Relaxed structures from a DFT study of interstitial Co in LiTaO3 (R3c)

They can include metastable forms and reference structures, such as a clean host or a free molecule. Learned potentials proposed many of the starting structures, and made any amorphous part.

A periodic cell (16 Li, 48 O and 16 Ta atoms), relaxed in HSE06 with forces of up to 0.13 eV/Å left:
80
Lattice="5.1374 -8.8982 0 -5.1374 -8.8982 0 -5.1374 -2.9661 -9.201" pbc="T T T"
Li -7.695 -7.419 -9.195
Ta -5.133 -14.836 -8.511
Ta -7.705 -10.38 -8.514
Ta -2.566 -10.384 -8.511
Ta -5.134 -5.941 -8.51
O -6.767 -15.053 -7.55
O -1.631 -15.053 -7.551
O -4.503 -13.3 -7.551
O -4.2 -10.605 -7.554
O -7.071 -8.851 -7.557
O -1.934 -8.853 -7.551
O -4.505 -4.402 -7.554
O -4.2 -19.494 -7.55
O -4.127 -16.137 -7.544
O -6.695 -11.687 -7.545
O -1.555 -11.683 -7.545
O -4.127 -7.24 -7.542
Li -5.133 -17.805 -6.913
Li -7.697 -13.349 -6.948
Li -2.566 -13.348 -6.91
Li -5.134 -8.907 -6.908
Ta -2.561 -16.321 -6.207
Ta -5.133 -11.872 -6.214
Ta 0.01 -11.87 -6.21
Ta -2.563 -7.422 -6.202
O -3.185 -14.783 -5.255
O -1.003 -13.169 -5.251
O -5.754 -10.333 -5.257
O -0.617 -10.334 -5.253
O -3.189 -5.888 -5.252
O -3.565 -17.621 -5.245
O -6.135 -13.173 -5.249
O -3.498 -12.078 -5.245
O -3.563 -8.73 -5.244
O -6.063 -7.632 -5.247
O -0.925 -7.629 -5.245
O -3.495 -3.18 -5.247
Li -5.127 -14.844 -4.61
Li -7.699 -10.385 -4.601
Li -2.559 -10.391 -4.633
Li -5.129 -5.936 -4.598
Ta -2.567 -13.345 -3.912
Ta -5.134 -8.906 -3.908
Ta 0.004 -8.907 -3.909
Ta -2.564 -4.452 -3.913
O -4.197 -13.567 -2.95
O 0.94 -13.563 -2.953
O -1.933 -11.815 -2.953
O -4.503 -7.369 -2.954
O 0.634 -7.37 -2.954
O -1.933 -2.916 -2.954
O -1.631 -18.013 -2.95
O -1.553 -14.649 -2.95
O -4.132 -10.206 -2.937
O 1.011 -10.207 -2.943
O -1.629 -9.114 -2.947
O -1.558 -5.751 -2.942
Li -2.561 -16.317 -2.3
Li -5.136 -11.869 -2.307
Li 0.008 -11.868 -2.314
Li -2.563 -7.419 -2.308
Ta 0.004 -14.835 -1.615
Ta -2.563 -10.386 -1.609
Ta 2.578 -10.386 -1.607
Ta 0.009 -5.941 -1.613
O -1.002 -16.135 -0.651
O -0.616 -13.297 -0.656
O -3.188 -8.854 -0.65
O 1.955 -8.853 -0.651
O -0.613 -4.403 -0.652
O -3.563 -11.69 -0.641
O 1.573 -11.688 -0.644
O -0.93 -10.595 -0.639
O -1 -7.239 -0.648
O 1.643 -6.151 -0.647
O -3.498 -6.15 -0.648
O -0.926 -1.703 -0.646
Li -2.558 -13.35 -0.005
Li -5.129 -8.906 -0.012
Li 0.008 -8.905 -0.002

A periodic cell (16 Li, 48 O and 16 Ta atoms), relaxed in DD-RSH-CAM with forces of up to 0.16 eV/Å left:
80
Lattice="5.1374 -8.8982 0 -5.1374 -8.8982 0 -5.1374 -2.9661 -9.201" pbc="T T T"
Li -5.131 -11.871 -9.199
Li -7.698 -7.424 -9.191
Ta -5.138 -14.84 -8.515
Ta -7.709 -10.38 -8.518
Ta -2.567 -10.386 -8.516
Ta -5.132 -5.943 -8.512
O -1.621 -15.071 -7.552
O -4.527 -13.3 -7.554
O -4.195 -10.624 -7.558
O -7.093 -8.852 -7.557
O -1.958 -8.858 -7.551
O -4.524 -4.405 -7.556
O -4.19 -19.511 -7.55
O -4.118 -16.119 -7.546
O -6.756 -15.069 -7.55
O -6.692 -11.67 -7.546
O -1.55 -11.669 -7.547
O -4.119 -7.224 -7.541
Li -7.698 -13.352 -6.951
Li -2.57 -13.352 -6.912
Li -5.138 -8.913 -6.906
Li 0.001 -8.905 -6.903
Ta -2.562 -16.32 -6.212
Ta -5.138 -11.873 -6.22
Ta 0.009 -11.873 -6.217
Ta -2.564 -7.424 -6.205
O -3.169 -14.782 -5.26
O -6.148 -13.156 -5.251
O -1.012 -13.151 -5.251
O -5.736 -10.333 -5.26
O -0.6 -10.336 -5.258
O -3.576 -17.604 -5.246
O -3.509 -12.092 -5.246
O -3.569 -8.717 -5.244
O -6.074 -7.649 -5.248
O -0.937 -7.645 -5.246
O -3.175 -5.893 -5.247
O -3.508 -3.2 -5.246
Li -5.13 -14.843 -4.619
Li -7.702 -10.389 -4.608
Li -2.554 -10.391 -4.639
Li -5.13 -5.937 -4.604
Ta -2.57 -13.345 -3.917
Ta -5.137 -8.908 -3.912
Ta 0.006 -8.909 -3.91
Ta -2.564 -4.453 -3.914
O -1.622 -18.031 -2.954
O -1.545 -14.632 -2.951
O -4.19 -13.585 -2.954
O 0.952 -13.578 -2.95
O -1.956 -11.819 -2.954
O -1.62 -9.134 -2.95
O -4.524 -7.372 -2.954
O -1.949 -2.921 -2.954
O -4.128 -10.19 -2.937
O 1.017 -10.198 -2.949
O 0.617 -7.378 -2.949
O -1.548 -5.739 -2.947
Li -2.56 -16.319 -2.304
Li -5.137 -11.871 -2.312
Li 0.004 -11.873 -2.318
Li -2.566 -7.422 -2.312
Ta 0.001 -14.836 -1.62
Ta -2.563 -10.387 -1.615
Ta 2.575 -10.389 -1.609
Ta 0.006 -5.941 -1.616
O -1.014 -16.115 -0.653
O -0.598 -13.297 -0.658
O -3.168 -8.852 -0.657
O 1.977 -8.856 -0.656
O -0.592 -4.405 -0.653
O -3.573 -11.671 -0.641
O 1.563 -11.67 -0.642
O -0.944 -10.615 -0.642
O -1.013 -7.219 -0.648
O -3.513 -6.168 -0.646
O 1.629 -6.168 -0.647
O -0.937 -1.722 -0.648
Li -2.558 -13.35 -0.008
Li -5.135 -8.909 -0.013

A periodic cell (1 Co, 16 Li, 48 O and 16 Ta atoms, charge +7, net moment 4 μB), relaxed in HSE06 with forces of up to 0.19 eV/Å left:
81
Lattice="5.1374 -8.8982 0 -5.1374 -8.8982 0 -5.1374 -2.9661 -9.201" pbc="T T T"
Li -2.574 -7.432 -9.056
Ta -7.637 -10.354 -8.738
Ta -5.095 -6.032 -8.493
Ta -5.193 -14.948 -8.432
Ta -2.526 -10.282 -8.412
Li -7.639 -13.324 -7.699
O -4.024 -19.648 -7.555
O -6.589 -11.687 -7.566
O -7.12 -8.963 -7.485
O -4.195 -16.25 -7.404
O -1.611 -15.07 -7.382
O -6.774 -15.01 -7.37
O -4.426 -13.411 -7.426
O -1.946 -8.773 -7.399
O -4.142 -7.21 -7.372
O -4.424 -4.469 -7.411
Li -5.128 -17.939 -7.257
O -1.486 -11.508 -7.284
O -4.174 -10.438 -7.33
Li -5.147 -8.787 -6.892
Li -2.437 -13.326 -6.78
Ta -4.95 -11.917 -6.477
Ta -2.551 -16.27 -6.322
Ta 0.124 -11.997 -6.317
Li -7.621 -10.611 -6.276
Ta -2.578 -7.369 -6.086
O 0.111 -9.833 -5.419
O -0.94 -13.117 -5.172
O -3.468 -12.154 -5.233
O 1.426 -9.219 -5.228
O -6.274 -8.047 -5.159
O -3.123 -14.895 -5.134
O -3.669 -8.702 -5.114
O -3.188 -5.805 -5.088
O -6.173 -10.873 -4.979
O -0.994 -7.527 -5.001
O -3.482 -3 -5.018
O -6.076 -12.328 -4.811
Li -0.034 -14.771 -4.57
Li -2.896 -10.461 -4.48
Li 0.193 -6.035 -4.411
Ta -2.521 -13.337 -3.905
Co 2.341 -10.439 -3.939
Ta -5.111 -8.837 -3.764
Ta -2.698 -4.487 -3.751
Ta -0.17 -8.727 -3.691
O -1.525 -14.677 -2.895
O -4.154 -13.561 -2.89
Li -5.242 -11.924 -2.867
O -1.922 -11.785 -2.937
O -4.191 -10.288 -2.92
O 0.705 -7.299 -2.882
O -1.489 -5.624 -2.901
O -1.723 -18.121 -2.808
O 0.877 -13.53 -2.791
O -1.739 -9.106 -2.849
O -4.539 -7.381 -2.838
O 0.914 -10.099 -2.721
O -2.119 -2.877 -2.659
Li -2.561 -16.32 -2.392
Li -2.588 -7.34 -2.369
Li -0.022 -11.794 -2.228
Ta -2.619 -10.5 -1.567
Ta -0.112 -14.82 -1.537
Ta 0.103 -5.83 -1.547
Ta 2.597 -10.36 -1.203
O -0.957 -7.253 -0.736
O -3.506 -6.162 -0.662
O -3.182 -8.928 -0.62
O -1.007 -16.152 -0.5
O -0.69 -13.354 -0.487
O -3.562 -11.748 -0.486
O -1.002 -10.687 -0.528
O 1.658 -6.093 -0.501
O -0.67 -4.412 -0.508
O 1.546 -11.714 -0.436
O 1.882 -8.825 -0.372
Li -0.072 -8.953 -0.32
O -0.927 -1.6 -0.32
Li -2.611 -4.48 -0.232
Li -5.036 -8.842 -0.015

A periodic cell (1 Co, 16 Li, 48 O and 16 Ta atoms, charge +7), relaxed in HSE06 with forces of up to 0.24 eV/Å left:
81
Lattice="5.1374 -8.8982 0 -5.1374 -8.8982 0 -5.1374 -2.9661 -9.201" pbc="T T T"
Li -2.574 -7.425 -9.06
Ta -7.641 -10.351 -8.729
Ta -5.099 -6.012 -8.498
Ta -5.184 -14.946 -8.436
Ta -2.536 -10.29 -8.409
Li -7.644 -13.324 -7.71
O -4.029 -19.646 -7.556
O -6.602 -11.683 -7.546
O -7.121 -8.961 -7.479
O -4.19 -16.247 -7.4
O -1.611 -15.061 -7.383
O -6.766 -15.01 -7.37
O -4.429 -13.402 -7.421
O -1.944 -8.776 -7.403
O -4.139 -7.197 -7.379
O -4.431 -4.458 -7.404
O -1.484 -11.493 -7.267
O -4.179 -10.442 -7.319
Li -5.119 -17.939 -7.247
Li -5.148 -8.781 -6.903
Li -2.441 -13.318 -6.783
Ta -4.96 -11.919 -6.468
Ta -2.54 -16.265 -6.32
Ta 0.127 -11.985 -6.293
Li -7.641 -10.616 -6.253
Ta -2.573 -7.376 -6.093
O 0.178 -9.833 -5.41
O -0.946 -13.122 -5.172
O -3.479 -12.15 -5.226
O -6.248 -8.022 -5.173
O -3.131 -14.897 -5.132
O 1.5 -9.247 -5.149
O -3.667 -8.701 -5.115
O -3.189 -5.806 -5.092
O -0.989 -7.557 -5.004
O -3.509 -2.984 -4.972
O -6.239 -10.867 -4.93
O -6.088 -12.325 -4.809
Li -0.036 -14.78 -4.569
Li -2.88 -10.455 -4.48
Li 0.181 -6.042 -4.412
Ta -2.525 -13.34 -3.906
Co 2.388 -10.474 -3.938
Ta -5.119 -8.845 -3.775
Ta -2.713 -4.483 -3.769
Ta -0.135 -8.745 -3.696
O -1.769 -18.131 -2.866
O -1.529 -14.679 -2.891
O -4.154 -13.563 -2.888
Li -5.241 -11.923 -2.872
O -1.926 -11.791 -2.935
O -4.192 -10.284 -2.915
O 0.704 -7.306 -2.866
O -1.491 -5.602 -2.899
O 0.878 -13.542 -2.781
O 0.965 -10.166 -2.797
O -1.7 -9.121 -2.839
O -4.55 -7.395 -2.833
O -2.122 -2.824 -2.724
Li -2.563 -16.324 -2.39
Li -2.579 -7.341 -2.376
Li -0.022 -11.807 -2.243
Ta -2.614 -10.496 -1.572
Ta -0.118 -14.828 -1.531
Ta 0.099 -5.827 -1.543
Ta 2.576 -10.344 -1.247
O -0.962 -7.243 -0.725
O -3.512 -6.165 -0.66
O -3.177 -8.931 -0.614
O -1.017 -16.164 -0.501
O -0.687 -13.356 -0.485
O -3.561 -11.739 -0.486
O -0.995 -10.685 -0.527
O 1.653 -6.089 -0.493
O -0.672 -4.399 -0.513
O 1.546 -11.712 -0.45
O 1.864 -8.821 -0.383
Li -0.084 -8.945 -0.308
O -0.945 -1.597 -0.346
Li -2.611 -4.479 -0.239
Li -5.04 -8.847 -0.016

A periodic cell (1 Co, 16 Li, 48 O and 16 Ta atoms, charge +3, net moment 4 μB), relaxed in HSE06 with forces of up to 0.34 eV/Å left:
81
Lattice="5.1374 -8.8982 0 -5.1374 -8.8982 0 -5.1374 -2.9661 -9.201" pbc="T T T"
Li -7.677 -16.278 -9.191
Li -2.617 -16.312 -9.194
Li -5.119 -11.909 -9.192
Ta -7.647 -10.365 -8.534
Ta -2.623 -10.336 -8.532
Ta -5.16 -6.003 -8.537
Ta -5.142 -14.832 -8.359
O -4.221 -19.429 -7.555
O -1.614 -11.732 -7.555
O -4.443 -4.429 -7.56
O -4.124 -16.139 -7.451
O -6.783 -15.055 -7.458
O -1.606 -15.045 -7.503
O -4.512 -13.292 -7.46
O -6.719 -11.661 -7.499
O -4.219 -10.603 -7.522
O -1.955 -8.879 -7.508
O -7.074 -8.84 -7.526
O -4.125 -7.249 -7.52
Li -5.155 -17.723 -6.938
Li -7.638 -13.377 -6.934
Li -2.629 -13.4 -6.943
Li -5.14 -8.902 -6.852
Ta 0 -11.872 -6.559
Ta -2.53 -16.363 -6.178
Ta -5.126 -11.813 -6.176
Ta -2.629 -7.433 -6.178
O -3.555 -17.617 -5.178
O -3.152 -14.759 -5.231
O -6.188 -13.15 -5.226
O -0.945 -13.092 -5.166
O -3.522 -12.064 -5.173
O -0.593 -10.43 -5.162
O -5.772 -10.313 -5.21
O -3.59 -8.741 -5.205
O -0.935 -7.682 -5.225
O -6.05 -7.635 -5.204
O -3.203 -5.905 -5.185
O -3.602 -3.166 -5.164
Li -5.138 -14.833 -4.71
Li -7.679 -10.367 -4.611
Li -2.598 -10.37 -4.614
Li -5.134 -5.964 -4.617
Ta -2.628 -13.411 -3.91
Co -0.004 -11.861 -3.922
Ta -5.142 -8.898 -3.856
Ta -0.031 -8.821 -3.907
Ta -2.494 -4.467 -3.906
O 0.856 -13.394 -2.953
O -1.756 -11.837 -2.954
O -1.651 -18.045 -2.913
O -1.577 -14.635 -2.898
O -4.219 -13.547 -2.904
O 0.897 -10.353 -2.946
O -4.098 -10.199 -2.909
O -1.617 -9.11 -2.901
O 0.653 -7.367 -2.909
O -4.53 -7.338 -2.918
O -1.576 -5.777 -2.902
O -1.948 -2.937 -2.909
Li -2.543 -16.348 -2.31
Li -5.127 -11.826 -2.316
Li -2.616 -7.425 -2.31
Li 0 -11.863 -1.697
Ta -0.024 -14.822 -1.567
Ta -2.549 -10.375 -1.567
Ta 2.564 -10.409 -1.566
Ta -0.002 -5.938 -1.604
O -3.574 -11.701 -0.657
O 1.93 -8.848 -0.662
O -3.495 -6.144 -0.655
O -1.014 -16.125 -0.624
O -0.601 -13.299 -0.556
O 1.548 -11.67 -0.552
O -0.945 -10.622 -0.552
O -3.18 -8.856 -0.624
O -0.991 -7.245 -0.611
O 1.628 -6.132 -0.61
O -0.642 -4.417 -0.618
O -0.945 -1.713 -0.62
Li -5.138 -8.901 -0.397

A periodic cell (1 Co, 16 Li, 48 O and 16 Ta atoms, charge +3), relaxed in HSE06 with forces of up to 0.18 eV/Å left:
81
Lattice="5.1374 -8.8982 0 -5.1374 -8.8982 0 -5.1374 -2.9661 -9.201" pbc="T T T"
Li -7.678 -16.282 -9.193
Li -2.614 -16.312 -9.195
Li -5.121 -11.907 -9.193
Ta -7.647 -10.36 -8.535
Ta -2.628 -10.338 -8.534
Ta -5.155 -6.006 -8.538
Ta -5.142 -14.832 -8.368
O -4.229 -19.421 -7.556
O -1.617 -11.741 -7.554
O -4.435 -4.426 -7.558
O -6.778 -15.064 -7.457
O -1.597 -15.036 -7.499
O -4.524 -13.292 -7.459
O -6.732 -11.658 -7.496
O -4.221 -10.606 -7.522
O -1.952 -8.89 -7.505
O -7.075 -8.837 -7.525
O -4.122 -7.25 -7.519
O -4.119 -16.129 -7.45
Li -5.152 -17.721 -6.938
Li -7.638 -13.382 -6.933
Li -2.633 -13.398 -6.942
Li -5.14 -8.903 -6.853
Ta 0 -11.87 -6.558
Ta -2.527 -16.356 -6.174
Ta -5.133 -11.814 -6.171
Ta -2.625 -7.439 -6.174
O -3.557 -17.613 -5.181
O -3.127 -14.745 -5.227
O -6.212 -13.136 -5.221
O -3.524 -12.069 -5.176
O -5.775 -10.312 -5.207
O -3.589 -8.744 -5.202
O -0.934 -7.71 -5.222
O -6.047 -7.632 -5.202
O -3.198 -5.904 -5.188
O -0.888 -13.066 -5.117
O -0.601 -10.49 -5.116
O -3.651 -3.128 -5.117
Li -5.138 -14.833 -4.716
Li -7.684 -10.36 -4.605
Li -2.601 -10.379 -4.608
Li -5.126 -5.963 -4.611
Co -0.003 -11.861 -3.966
Ta -2.607 -13.39 -3.897
Ta -5.142 -8.898 -3.858
Ta -0.022 -8.85 -3.895
Ta -2.524 -4.46 -3.893
O 0.818 -13.361 -2.978
O -1.71 -11.82 -2.979
O 0.887 -10.404 -2.973
O -1.653 -18.046 -2.913
O -1.585 -14.641 -2.893
O -4.205 -13.544 -2.9
O -4.097 -10.2 -2.908
O -1.618 -9.101 -2.897
O 0.648 -7.38 -2.905
O -4.529 -7.336 -2.917
O -1.586 -5.766 -2.898
O -1.939 -2.94 -2.904
Li -2.547 -16.353 -2.313
Li -5.122 -11.828 -2.318
Li -2.617 -7.42 -2.312
Li 0 -11.865 -1.73
Ta -0.031 -14.813 -1.573
Ta -2.536 -10.375 -1.575
Ta 2.559 -10.421 -1.573
Ta -0.002 -5.938 -1.607
O -3.566 -11.702 -0.663
O 1.925 -8.854 -0.669
O -3.498 -6.137 -0.661
O -1.018 -16.12 -0.626
O -0.605 -13.295 -0.56
O 1.546 -11.676 -0.556
O -0.938 -10.62 -0.556
O -3.172 -8.856 -0.627
O -0.99 -7.241 -0.61
O 1.624 -6.134 -0.61
O -0.64 -4.419 -0.617
O -0.949 -1.72 -0.623
Li -5.137 -8.902 -0.415
